Sn₃HfS₃Se₅ [P3m1], +1.5% uniaxial strain along [11-20] by HSEsol => calculated direct gap Eg,dir 1.483 eV
AuBS₂ [P2₁], on the lattice of AgBS2 by DFT-HSE06 => calculated direct gap Eg,dir 1.618 eV
c-BN, +3.6% uniaxial strain along [111] by DFT-r2SCAN => calculated direct gap Eg,dir 8.300 eV; vs experimental value: BN (hexagonal (layered), P63/mmc): smallest direct gap 6.42 eV (film, 300 K, photocurrent excitation spectroscopy)
Ag2SnS2Te [Imm2] by DFT-HSE06 => calculated direct gap Eg,dir 0.933 eV, harmonic mean of the directional hole effective masses 0.271 m0
chalcopyrite MgSiAs₂ by WC => calculated direct gap Eg,dir 1.107 eV; vs experimental value: band gap 1.83 eV
TaOCl2Br [C2/m] by DD-RSH-CAM => calculated direct gap Eg,dir 4.870 eV
KAl2BiO6 [R3], at 8 GPa by evGW0@r2SCAN => calculated direct gap Eg,dir 2.053 eV
Zn₂SiO₄ [I4̄2m], at 12 GPa by HSEsol => calculated direct gap Eg,dir 5.406 eV; vs experimental value: Zn2SiO4 (willemite, R-3) at ambient pressure: band gap 5.4 eV
Mg2GeSiP4 [I-4] by DFT-r2SCAN => calculated direct gap Eg,dir 1.729 eV
rock-salt PbSe [Fm-3m], +1% biaxial strain in the (110) plane by vdW-DF-cx => calculated direct gap Eg,dir 0.486 eV; vs experimental value: unstrained PbSe (rocksalt, Fm-3m): smallest direct gap 0.29 eV (300 K)
Cl₃F [Cmc2₁], at 4 GPa by DSH => calculated direct gap Eg,dir 5.848 eV
Ga₂LiRbS₄ [I4̄], +1% biaxial strain in the (100) plane by DFT-r2SCAN => calculated direct gap Eg,dir 2.901 eV
SnBiSbTe₄ [R3m] by optB88-vdW => calculated direct gap Eg,dir 0.423 eV
Fr2KYBr6 [Fm-3m] by RS-DDH => calculated direct gap Eg,dir 6.763 eV
Zn₃CdMg₂Se₆ [P3m1] by DFT-HSE06 => calculated direct gap Eg,dir 2.311 eV
AlLiSe₂ [P3̄m1], on the lattice of LiAlS2 by DFT-HSE06 => calculated direct gap Eg,dir 3.699 eV; vs experimental value: unstrained AlLiSe2 (Pna21): band gap 3.6 eV (powder, optical band gap)
Li₃PSe₄ [Pmn2₁] by LMBJ => calculated direct gap Eg,dir 2.761 eV
Ca₂SrNAs [P4/mmm] by mBEEF => calculated direct gap Eg,dir 0.848 eV
MgCd4O5 [I4/m], +2% biaxial strain in the (100) plane by DFT-HSE06 => calculated direct gap Eg,dir 2.467 eV, E(ε) − E(0) 6.075 meV/atom, mean biaxial stress (tension positive) 3.768 GPa
Mg₂CaN₂ [P3̄m1], -1.5% uniaxial strain along [0001] by DD-RSH-CAM => calculated direct gap Eg,dir 3.642 eV; vs experimental value: unstrained Mg2CaN2 (trigonal P-3m1): band gap 3.2 eV (powder, 300 K, diffuse reflectance)
rutile SnO2 [P42/mnm], -0.8% uniaxial strain along [110] by LAK => calculated direct gap Eg,dir 1.977 eV; vs experimental value: unstrained SnO2 (tetragonal, P42/mnm): band gap 3.6 eV
ZnCd₅SSe₅ [R3], +1% biaxial strain in the (0001) plane, other dimensions held by DFT-r2SCAN => calculated direct gap Eg,dir 1.247 eV
KHgInBr6 [P312] by DFT-HSE06 => calculated direct gap Eg,dir 3.313 eV
AuCs₃I₂ [I4/mmm], on the lattice of Rb3AuI2 by r2SCAN+D3(BJ) => calculated direct gap Eg,dir 2.960 eV